DFT results

## magnesium zinc oxide MgZn3O4 [I-42m, #121]
rigid-ion Morse (force field) results
remark: without LO-TO splitting
highest optical phonon frequency at Γ: 623 1/cm

## tungsten molybdenum carbide WMo2C3 [P-6m2, #187], 3 GPa
PET-OMAD-S (machine-learned potential) results
remark: without LO-TO splitting
highest optical phonon frequency at Γ: 734 1/cm

## cadmium zinc telluride Cd4ZnTe5 [R3m, #160]
PET-MAD-S 1.6 (machine-learned potential) results
remark: without LO-TO splitting
highest optical phonon frequency at Γ: 186 1/cm

## tin lead sulfide SnPb2S3 [Immm, #71], +4.5% (001) biaxial strain
GGA-PBE results
remark: without LO-TO splitting
highest optical phonon frequency at Γ: 197 1/cm

## scandium indium nitride ScInN2 [P3m1, #156], -3% (0001) biaxial strain
revPBE+D3(BJ)-ATM results
remark: without LO-TO splitting
highest optical phonon frequency at Γ: 595 1/cm

## NiCuAl4 [Cmmm]
PET-OMat-S (machine-learned potential) results
remark: without LO-TO splitting
highest optical phonon frequency at Γ: 366 1/cm

## Bi2Te3 (dibismuth tritelluride) [R-3m, #166], -0.8% (0001) biaxial strain
PET-OMAD-S+D3(BJ) (machine-learned potential) results
remark: without LO-TO splitting
highest optical phonon frequency at Γ: 140 1/cm
experiment: unstrained Bi2Te3 (R-3m): highest zone-centre phonon = 137.6 cm⁻¹ (4 K, Raman scattering)

## L10 NiFe [P4/mmm, #123], 15 GPa
r²SCAN results
remark: without LO-TO splitting
highest optical phonon frequency at Γ: 346 1/cm